First-principles data

With EAM (force field), we obtain for tetrataenite (NiFe) ((110)-plane biaxial strain: +1.5%) (remark: without LO-TO splitting) a highest Γ-point phonon frequency of 468 cm⁻¹.

With SevenNet-l3i5 (machine-learned potential), we obtain for Zn2InGa (P4/mmm) (remark: without LO-TO splitting) a highest Γ-point phonon frequency of 110 cm⁻¹.

With PET-OMat-S (machine-learned potential), we obtain for ZrTiSi (zirconium titanium silicide) (I4/mmm, #139) ((001)-plane biaxial strain: +1.2%) (remark: without LO-TO splitting) a highest Γ-point phonon frequency of 326 cm⁻¹.

With rVV10, we obtain for HfW₂O₈ (hafnium tungsten oxide) (P3̄m1, #164) ((0001)-plane biaxial strain: -1.6%) (remark: without LO-TO splitting) a highest Γ-point phonon frequency of 1024 cm⁻¹.

Calculations on Ge3C (Imm2) with DFT-PBEsol (remark: without LO-TO splitting) yield a highest Γ-point phonon frequency of 728 cm⁻¹.

With PET-OMat-S (machine-learned potential), we obtain for Mg₂Cu₃S₄Te (R3m, #160) (+1.5% uniaxial deformation along [0001]) (remark: without LO-TO splitting) a highest Γ-point phonon frequency of 391 cm⁻¹.

Calculations on intermetallic Ni₂AuGa (P4/mmm, #123) ((001)-plane biaxial strain: -2.4%) with DFT-PBEsol (remark: without LO-TO splitting) yield a highest Γ-point phonon frequency of 252 cm⁻¹.

With DFT-PBEsol, we obtain for CaGeP₂ (I4̄2d, #122) (remark: without LO-TO splitting) a highest Γ-point phonon frequency of 398 cm⁻¹.

With PET-MAD-S 1.6 (machine-learned potential), we obtain for Si4C3Ge (Pmm2) (remark: without LO-TO splitting) a highest Γ-point phonon frequency of 783 cm⁻¹.

Calculations on stannite Cu₂CdSnSe₄ (+1.5% uniaxial deformation along [001]) with DFT-PBEsol (remark: without LO-TO splitting) yield a highest Γ-point phonon frequency of 223 cm⁻¹.

Calculations on NaPCO (R3̄, #148) with DFT-r2SCAN (remark: without LO-TO splitting) yield a highest Γ-point phonon frequency of 1104 cm⁻¹.

Calculations on LuAuOSe (Cmme, #67) with DFT-r2SCAN (remark: without LO-TO splitting) yield a highest Γ-point phonon frequency of 522 cm⁻¹.

With DFT-HSE06, we obtain for Fe3InSn2 (P6/mmm) (remark: not the ground state; doubtful; without LO-TO splitting) a highest Γ-point phonon frequency of 263 cm⁻¹.

With DFT-r2SCAN, we obtain for GaAl₂As₃ (gallium aluminum arsenide) (C222₁, #20) (remark: without LO-TO splitting) a highest Γ-point phonon frequency of 386 cm⁻¹.

With DFT-PBEsol, we obtain for intermetallic WNi₃ (Pm3̄n, #223) (remark: without LO-TO splitting) a highest Γ-point phonon frequency of 421 cm⁻¹.

Calculations on intermetallic MgLaPd₂Al (I4̄m2, #119) with DFT-HSE06 (remark: without LO-TO splitting) yield a highest Γ-point phonon frequency of 299 cm⁻¹.

Calculations on CaLa₂TiO₆ (calcium lanthanum titanium oxide) (R3, #146) (lattice fixed to that of CaLa₂HfO₆) with DFT-r2SCAN (remark: without LO-TO splitting) yield a highest Γ-point phonon frequency of 624 cm⁻¹.

With DFT-r2SCAN, we obtain for AgCuGa₂O₄ (silver copper gallium oxide) (P6̄m2, #187) (remark: without LO-TO splitting) a highest Γ-point phonon frequency of 741 cm⁻¹.

With DFT-PBEsol, we obtain for intermetallic HfRh₂Zn (P4/mmm, #123) (remark: without LO-TO splitting) a highest Γ-point phonon frequency of 223 cm⁻¹.

In the lab, SiC (3-layer polytype, F-43m) shows a highest zone-centre phonon of 795 cm⁻¹ (Raman). With PET-OMAD-S (machine-learned potential), we obtain for SiC (P3m1) (remark: without LO-TO splitting) a highest Γ-point phonon frequency of 910 cm⁻¹.

Calculations on Zn₄SSeTe₂ (P4̄2m, #111) with Stillinger-Weber (force field) (remark: without LO-TO splitting) yield a highest Γ-point phonon frequency of 407 cm⁻¹.

With DFT-r2SCAN, we obtain for KGaS₂ (potassium gallium sulfide) (I4/mcm, #140) (remark: without LO-TO splitting) a highest Γ-point phonon frequency of 385 cm⁻¹.

With DFT-r2SCAN, we obtain for NbGaF₆ (niobium gallium fluoride) (P312, #149) ((0001)-plane biaxial strain: +0.8%) (remark: doubtful: it relaxed to a cell whose proportions differ from the given one's by over 8%; without LO-TO splitting) a highest Γ-point phonon frequency of 660 cm⁻¹.

With DFT-PBEsol, we obtain for Mg₂Cd₃S₄Te (R3m, #160) (remark: without LO-TO splitting) a highest Γ-point phonon frequency of 372 cm⁻¹.